First-principles data

[r²SCAN+D3(BJ)-ATM] tetragonal Zr₂SrBaO₆ (No. 121) (remark: doubtful): hole mass (harmonic mean over directions) = 2.589 m_e
[LDA] CaPdO3 (Cmcm): mean electron effective mass = 0.96 electron masses
[GLLB-SC] calcite-type MgCO₃, biaxial ε∥ = +1.5%, (0001) plane: hole mass (harmonic mean over directions) = 3.430 m_e
[LDA] trigonal SnAlSrH (No. 156): calculated smallest direct gap = 1.233 eV
[PBEsol] rhombohedral Ga₇AlAs₇Bi (No. 160): volume = 23.7 Å³ per atom
[PBEsol] ZnGePAs (Cm): density of states within about 0.4 eV of the Fermi level = 0.104 states/eV per atom
[PET-MAD-S 1.6 (machine-learned potential)] In2SnTe5 (P1): shear modulus (Hill average) = 8.85 GPa, Young's modulus (Hill average) = 22.22 GPa, Poisson's ratio (Hill average) = 0.255, longitudinal speed of sound in a polycrystal = 2.297 km/s, transverse speed of sound in a polycrystal = 1.317 km/s, elastic Debye temperature = 127.2 K
[PBEsol] tetragonal Pd₅ZnAs (No. 123): bulk modulus = 176 GPa
[PET-MAD-S 1.6 (machine-learned potential)] monoclinic BeNa₂GeSe₂S₂ (No. 5): volume = 22.4 Å³ per atom
[HSE06] orthorhombic ZnBaO₂ (No. 63), biaxial ε∥ = +1%, (010) plane: volume = 15.7 Å³ per atom [expt.: unstrained ZnBaO2 (P3121): volume = 17.00 Å³/atom (diffraction)]
[r2SCAN] orthorhombic AlWB (No. 63): calculated band gap = 0.00 eV
[SevenNet-l3i5 (machine-learned potential)] GaTa₂C MAX phase (No. 194): lowest optical phonon at the zone centre (negative if imaginary) = 48.83 cm⁻¹
[rVV10] rhombohedral GaIn₃Se₂S₂ (No. 160), biaxial ε∥ = -1%, (0001) plane: calculated band gap = 0.40 eV
[PET-MAD-S 1.6 (machine-learned potential)] tetragonal BiBa₂Rb₂Sb (No. 115): lowest optical phonon at the zone centre (negative if imaginary) = 27.05 cm⁻¹
[HSE06] zinc-blende MnTe: volume = 33.1 Å³ per atom [expt.: MnTe (P63/mmc): volume = 24.89 Å³/atom (diffraction)]
[MACE-MPA-0 (machine-learned potential)] monoclinic GaSc₅N₆ (No. 10) (remark: without LO-TO splitting): highest zone-center phonon frequency = 640 cm⁻¹
[MS-B86bl] trigonal MoZr₂TiN₄ (No. 156), in the TiNb₂MoN₄ lattice: net magnetic moment = 0.08 μB per atom
[BEEF-vdW] orthorhombic Au₂KPSe₄ (No. 23), P = 1.5 GPa: calculated smallest direct gap = 0.918 eV
[PET-MAD-S 1.6+D3(BJ) (machine-learned potential)] tetragonal Zn₂CdMgTe₄ (No. 121): volume = 30.7 Å³ per atom
[OFR2] tetragonal Nb₃Ta₂Ti (No. 123), uniaxial [110] strain of +3%: volume = 17.6 Å³ per atom
[SevenNet-l3i5+D3(BJ) (machine-learned potential)] Ruddlesden-Popper ZrBa₂O₄ (No. 139), (001)-plane biaxial strain: -4.5%, cell clamped out of plane: lowest optical phonon at the zone centre (negative if imaginary) = 100.0 cm⁻¹
[PBEsol] cubic SnSr₆SiNF (No. 216): shear modulus (Hill average) = 33.89 GPa, Young's modulus (Hill average) = 80.26 GPa, elastic constant C11 = 88.44 GPa, elastic constant C12 = 19.31 GPa, elastic constant C44 = 33.45 GPa, Poisson's ratio (Hill average) = 0.184
[HSE06] tetragonal Li₂CaSr₃ (No. 123) (remark: without LO-TO splitting): highest zone-center phonon frequency = 223 cm⁻¹
[PET-OMat-S (machine-learned potential)] rhombohedral HfHgN₂ (No. 166): formation energy = -0.69 eV per atom
[PBEsol] monoclinic InYLi₂SeS₃ (No. 6): hole mass (harmonic mean over directions) = 0.461 m_e, shear modulus (Hill average) = 30.44 GPa, Young's modulus (Hill average) = 75.84 GPa, Poisson's ratio (Hill average) = 0.246, longitudinal speed of sound in a polycrystal = 4.666 km/s
[MACE-MPA-0 (machine-learned potential)] orthorhombic Zn₂MgTe₃ (No. 36) (remark: without LO-TO splitting): highest zone-center phonon frequency = 230 cm⁻¹
[PET-OMat-S (machine-learned potential)] tetragonal GaIn₃Sc₄Sr₄ (No. 107), uniaxial [110] strain of -2%: lowest optical phonon at the zone centre (negative if imaginary) = 57.90 cm⁻¹
[LDA] rhombohedral CoKTe₂ (No. 160), in the KCoSe₂ lattice: calculated band gap = 0.00 eV
[r²SCAN+D3(BJ)-ATM] rhombohedral Y₃LaO₆ (No. 146): volume = 15.1 Å³ per atom
[MACE-MPA-0 (machine-learned potential)] cubic ZnMn₃C (No. 221): lowest optical phonon at the zone centre (negative if imaginary) = 141.9 cm⁻¹
[rSCAN] tetragonal Al₃NiPtCo (No. 99): density of states within about 0.2 eV of the Fermi level = 0.445 states/eV per atom
[r2SCAN] cubic NbAu₃Se₄ (No. 215): lowest optical phonon at the zone centre (negative if imaginary) = 28.20 cm⁻¹